First-principles data

Crystal & Symmetry & System & Theory & Remark & Result & observed \\
\hline
Y₃PtAg₂ & P4/mmm & - & r²SCAN & - & density 8.182 g/cm³; mean distance to the nearest neighbour 3.064 Å; lattice constant a 3.556 Å; lattice constant c 10.88 Å; mean distance from the Pt site to its 8 nearest neighbours 3.016 Å & - \\
MnRhCoAl & P-43m & - & GGA-PBEsol & - & computed band gap 0.00 eV & - \\
Mn₃Se₄ & P6₃/m & - & PET-OMat-S (machine-learned potential) & - & shear modulus (Hill average) 12.83 GPa; Young's modulus (Hill average) 31.28 GPa; elastic constant C11 29.86 GPa; elastic constant C12 4.40 GPa; elastic constant C13 13.46 GPa; elastic constant C33 60.31 GPa & - \\
HgPbS₂ & P-4m2 & - & HSE06 & - & formation energy -0.27 eV/atom & - \\
Sc₄TiTe₃ & Pm-3m & - & GGA-PBEsol & - & volume 24.2 Å³/atom & - \\
In2ZnTe2 & P21/m & - & LDA & doubtful: it includes the strain energy of another functional's geometry & formation energy -0.15 eV/atom & - \\
rutile vanadium(IV) oxide & - & under uniaxial strain of -3% in the [110] direction & r²SCAN & - & lattice constant c 2.869 Å; density 4.798 g/cm³; mean distance to the nearest neighbour 1.894 Å; shortest distance from O to its first shell of neighbours 1.872 Å; longest distance from O to its first shell of neighbours 1.927 Å; mean transverse strain 0.514 % & unstrained VO2 (VO2 (R), rutile, P42/mnm): a = 4.53, c = 2.869 Å (polycrystal); unstrained VO2 (rutile, P42/mnm): density = 4.67 g/cm³ \\
Ga₂Al₂NAs₃ & P3m1 & - & PBEsol+D3(BJ) & doubtful: it includes the strain energy of another functional's geometry & formation energy -0.31 eV/atom & - \\
Mn3Co4Si & I4/mmm & - & PET-OMat-S (machine-learned potential) & - & bulk modulus 212 GPa & - \\
monoclinic cadmium metasilicate & - & ε = +2% along [010], all other strain components zero & GGA-PBEsol & - & electron effective mass 0.37 m_e & - \\
La2Hg6SiGe & Amm2 & - & r2SCAN+SOC & - & computed band gap 0.00 eV & - \\
cubic PSN & Fm-3m & - & DD-PBE0 & doubtful: the step to a band edge, which was taken from another method's bands, may not hold here & computed smallest direct gap 3.865 eV & Pb2ScNbO6 (alloy, Pm-3m): band gap = 3.2 eV (optical absorption edge) \\
C₄H₃BrN₂ & P2₁/c & - & r2SCAN+D3(BJ) & - & electron effective mass 4.02 m_e & - \\
Rb₃ErV₂O₈ & P-3m1 & (11-20) biaxial strain, ε = +1.2% & GGA-PBEsol & not the ground state & magnetic moment 0.21 μB/atom & - \\
Pb7SiC4 & P3m1 & at 4 GPa & r2SCAN+rVV10 & - & volume 22.2 Å³/atom & - \\
Cd₆S₅Te & R3 & under uniaxial strain of -0.5% in the [1-100] direction & HSE06 & - & computed smallest direct gap 1.882 eV; hole mass (harmonic mean over directions) 0.405 m_e; energy relative to the unstrained cell 0.149 meV/atom; uniaxial stress, positive in tension -0.251 GPa & - \\